## hexagonal Cr₄N₃Si [P6₃/mmc]
PET-OMat-S (machine-learned potential) results
remark: not the ground state
bulk modulus: 223 GPa

## rhombohedral Hf₃O₁₅Pb₅Ti₂ [R3m], 10 GPa
PBEsol results
volume: 12.6 Å³/atom

## rhombohedral Br₃IrTe₆ [R-3c], +0.75% [0001] uniaxial strain
HSE06@PBE results
calculated smallest direct gap: 1.726 eV

## monoclinic Ag₂Ba₂Bi₂S₃Se₃ [Pm]
r²SCAN results
density: 6.175 g/cm³
mean distance to the nearest neighbour: 2.810 Å
lattice constant a: 8.702 Å
lattice constant b: 4.251 Å
lattice constant c: 9.345 Å
β of the conventional cell: 105.0 °

## rhombohedral CdLaOP [R-3m]
SevenNet-0 (machine-learned potential) results
volume: 20.6 Å³/atom

## orthorhombic silver aluminum sulfide (AgAlS₂) [Pna2₁], under uniaxial strain of +3% in the [001] direction, other dimensions fixed
HSE06 results
calculated band gap: 3.15 eV
experiment: unstrained AgAlS2 (chalcopyrite, I-42d): band gap = 3.13 eV

## ReS₃SeW, 2D form, uniaxial ε = +1% along the shortest lattice translation
TASK results
remark: doubtful
work function: 3.96 eV

## rhombohedral Au₆GeRb₂Sn [R3m]
r2SCAN-L results
remark: doubtful: it includes the strain energy of another functional's geometry
formation energy: -0.27 eV/atom

## GaBr2I [C2/m]
rev-vdW-DF2 results
calculated smallest direct gap: 2.441 eV

## hexagonal BrCsF₂ [P6₃/mmc], keeping the CsIF₂ lattice
HSE06+BSE results
binding energy of the lowest direct exciton: 4.229 eV
energy of the lowest bright exciton: 2.929 eV

## hexagonal As₂Ba₃Sb [P-62m], (10-10)-plane biaxial strain: -2.4%
r²SCAN results
calculated band gap: 0.44 eV

## tetragonal Co₅FeMg₂ [I4/mmm]
LDA results
density of states within about 0.2 eV of the Fermi level: 0.732 states/eV per atom
spin polarisation near the Fermi level: -40.29 %
largest spin moment on one atom: 2.435 μB

## orthorhombic Fe₅Ga₃ [Cmmm]
PBEsol+DMFT results
largest lasting moment of a d shell in the paramagnet: 2.287 μB
largest instantaneous moment of a d shell: 2.584 μB

## Nb2MoNi [Fm-3m], on the lattice of Nb2MoRu
r²SCAN results
remark: doubtful: the cells may be in different spin or electronic states, so their differences needn't come from the stated change
elastic constant C44: 64.88 GPa

## rhombohedral double perovskite Ba₂BiO₆Ta, shear strain of +3.6% between the [1-100] and [0001] directions
HSE12 results
calculated band gap: 3.90 eV
experiment: Ba2BiO6Ta (R-3): band gap = 3.2 eV (film, 40 nm, optical absorption)

## orthorhombic perovskite lanthanum chromite
LAK results
remark: not the ground state
magnetic moment: 0.60 μB/atom